DFT results

IrTi5 [Cmmm] was studied in DFT (r2SCAN), where its theoretical density equals 7.478 g/cm3, its ⟨dNN⟩ equals 2.697 Å, its a-axis lattice constant equals 4.520 Å, its b-axis length equals 9.363 Å, its length of lattice vector c equals 4.529 Å and its avg. NN distance at the Ti site (8 neighbors) equals 2.759 Å.

Within DFT (r2SCAN), AuBa2Sb [R-3m] is found to have a theoretical density of 6.975 g/cm3, a ⟨dNN⟩ of 3.579 Å, an a-axis lattice constant of 5.844 Å, a length of lattice vector c of 14.33 Å and an avg. NN distance at the Sb site (6 neighbors) of 3.579 Å.

Within DFT (r2SCAN), Mo6Ta4TiZr [C2/m] is found to have a theoretical density of 11.88 g/cm3, a ⟨dNN⟩ of 2.774 Å, an a-axis lattice constant of 9.103 Å, a b-axis length of 6.435 Å, a length of lattice vector c of 7.237 Å and a β (conventional cell) of 108.4 °.

Within DFT (PBEsol), Heusler Fe2MnSi (+0.75% uniaxial strain along [001]) is found to have a theoretical density of 7.689 g/cm3, a ⟨dNN⟩ of 2.390 Å, a shortest bond length from Si to its first coordination sphere of 2.390 Å, a distance from silicon to the furthest atom in its first coordination sphere of 2.390 Å and a ⟨ε⊥⟩ of -0.360 %.

Within DFT (r2SCAN), In5CoLa [P4/mmm] is found to have a theoretical density of 7.816 g/cm3, a ⟨dNN⟩ of 2.880 Å, an a-axis lattice constant of 4.635 Å, a length of lattice vector c of 7.634 Å and an avg. NN distance at the La site (12 neighbors) of 3.312 Å. Measurements on it find a = 4.64 Å (single crystal, single-crystal X-ray diffraction).

Within DFT (r2SCAN), Fe6AlGaGe4 [Immm] is found to have a theoretical density of 6.856 g/cm3, a ⟨dNN⟩ of 2.486 Å, an a-axis lattice constant of 4.995 Å, a b-axis length of 8.101 Å, a length of lattice vector c of 8.647 Å and a mean Ga–neighbor distance (6 nearest neighbors) of 2.495 Å.

CrZr2N [P-3m1] was studied in DFT (PBEsol), where its theoretical density equals 6.807 g/cm3, its ⟨dNN⟩ equals 2.402 Å, its a-axis lattice constant equals 3.160 Å, its length of lattice vector c equals 14.01 Å and its avg. NN distance at the Zr site (3 neighbors) equals 2.258 Å.

GaInS2 [Pmn21] was studied in DFT (PBEsol), where its theoretical density equals 4.838 g/cm3, its ⟨dNN⟩ equals 2.382 Å, its a-axis lattice constant equals 3.770 Å, its length of lattice vector c equals 10.14 Å, its mean In–neighbor distance (4 nearest neighbors) equals 2.571 Å and its mean Ga–neighbor distance (4 nearest neighbors) equals 2.420 Å.